DFT results

Cs2NaSbCl6 [P4/mmm], P4/mmm order with 67% unlike pairs by DFT (PBEsol) → crystal density 3.340 g/cc, average nearest-neighbor distance ⟨dNN⟩ 2.861 angstrom
ordered NbS1.5Se0.5 [P3m1, trigonal] by PBE+D3(BJ) → crystal density 5.166 g/cc, average nearest-neighbor distance ⟨dNN⟩ 2.486 angstrom, lattice constant a 3.332 angstrom, unit-cell parameter c 12.06 angstrom, mean distance d_avg of the 6 nearest atoms from the Nb site 2.498 angstrom
AuLi3 [Fm-3m, cubic] by DFT (PBE) → crystal density 5.727 g/cc, average nearest-neighbor distance ⟨dNN⟩ 2.737 angstrom, lattice constant a 6.321 angstrom, mean distance d_avg of the 8 nearest atoms from the Li site 2.737 angstrom; vs measured: a = 6.302 Å (diffraction)
hexagonal gadolinia by DFT (PBEsol) → crystal density 8.677 g/cc, average nearest-neighbor distance ⟨dNN⟩ 2.299 angstrom, lattice constant a 3.705 angstrom, unit-cell parameter c 5.835 angstrom, minimum nearest-neighbour distance for Gd 2.229 angstrom; vs measured: Gd2O3 (phase not stated): density 7.41 g/cm³ (theoretical density)
CuAl2-type Ta2Ni [I4/mcm] by DFT (r2SCAN) → crystal density 15.03 g/cc, average nearest-neighbor distance ⟨dNN⟩ 2.558 angstrom, lattice constant a 6.195 angstrom, unit-cell parameter c 4.843 angstrom, mean distance d_avg of the 15 nearest atoms from the Ta site 2.984 angstrom; vs measured: a = 6.216, c = 4.872 Å (diffraction)
NbCrGe [P3m1, trigonal] by DFT (PBEsol) → crystal density 7.844 g/cc, average nearest-neighbor distance ⟨dNN⟩ 2.525 angstrom, lattice constant a 3.031 angstrom, unit-cell parameter c 5.790 angstrom, mean distance d_avg of the 6 nearest atoms from the Ge site 2.649 angstrom
WSSe [R3m, rhombohedral] by PBE+D3(BJ) → crystal density 8.788 g/cc, average nearest-neighbor distance ⟨dNN⟩ 2.452 angstrom, lattice constant a 3.219 angstrom, unit-cell parameter c 18.62 angstrom, mean distance d_avg of the 6 nearest atoms from the W site 2.471 angstrom
zinc telluride [P63mc, hexagonal] by DFT (PBEsol) → crystal density 5.732 g/cc, average nearest-neighbor distance ⟨dNN⟩ 2.626 angstrom, lattice constant a 4.288 angstrom, unit-cell parameter c 14.05 angstrom, mean distance d_avg of the 4 nearest atoms from the Te site 2.628 angstrom; vs measured: ZnTe (zinc blende, F-43m): density 5.54 g/cm³
RuBiFe2O6 [R3, rhombohedral] by DFT (PBEsol) (remark: doubtful) → crystal density 7.615 g/cc, average nearest-neighbor distance ⟨dNN⟩ 1.978 angstrom, lattice constant a 5.284 angstrom, unit-cell parameter c 14.01 angstrom, mean distance d_avg of the 6 nearest atoms from the Ru site 2.019 angstrom
CrVBi2 [P-3m1, trigonal] by DFT (PBEsol) → crystal density 9.949 g/cc, average nearest-neighbor distance ⟨dNN⟩ 2.788 angstrom, lattice constant a 4.057 angstrom, unit-cell parameter c 6.099 angstrom, mean distance d_avg of the 6 nearest atoms from the Bi site 2.795 angstrom
ordered Hf0.25Zr0.75Se2 [Pmmm, orthorhombic] by DFT (r2SCAN) → crystal density 6.362 g/cc, average nearest-neighbor distance ⟨dNN⟩ 2.795 angstrom, lattice constant a 4.867 angstrom, cell parameter along the b axis 6.594 angstrom, unit-cell parameter c 8.816 angstrom, mean distance d_avg of the 4 nearest atoms from the Se site 2.848 angstrom
InAuPdBi [F-43m] by DFT (r2SCAN) → crystal density 12.13 g/cc, average nearest-neighbor distance ⟨dNN⟩ 3.032 angstrom, lattice constant a 7.002 angstrom, mean distance d_avg of the 8 nearest atoms from the Bi site 3.032 angstrom
HgSe2 [Pa-3, cubic] by DFT (PBEsol) → crystal density 7.886 g/cc, average nearest-neighbor distance ⟨dNN⟩ 2.525 angstrom, lattice constant a 6.709 angstrom, mean distance d_avg of the 6 nearest atoms from the Hg site 2.841 angstrom
MgCuO2 [R-3m] by DFT (PBE) → crystal density 5.125 g/cc, average nearest-neighbor distance ⟨dNN⟩ 2.121 angstrom, lattice constant a 3.033 angstrom, unit-cell parameter c 14.62 angstrom, mean distance d_avg of the 6 nearest atoms from the Cu site 2.159 angstrom
Li2VTe2 [P-4m2, tetragonal] by DFT (PBE) → crystal density 3.978 g/cc, average nearest-neighbor distance ⟨dNN⟩ 2.765 angstrom, lattice constant a 4.520 angstrom, unit-cell parameter c 6.538 angstrom, mean distance d_avg of the 6 nearest atoms from the Te site 2.776 angstrom
MnPd [R-3m, rhombohedral] by DFT (PBE) (remark: not the ground state) → crystal density 8.805 g/cc, average nearest-neighbor distance ⟨dNN⟩ 2.699 angstrom, lattice constant a 2.872 angstrom, unit-cell parameter c 12.78 angstrom, mean distance d_avg of the 12 nearest atoms from the Mn site 2.786 angstrom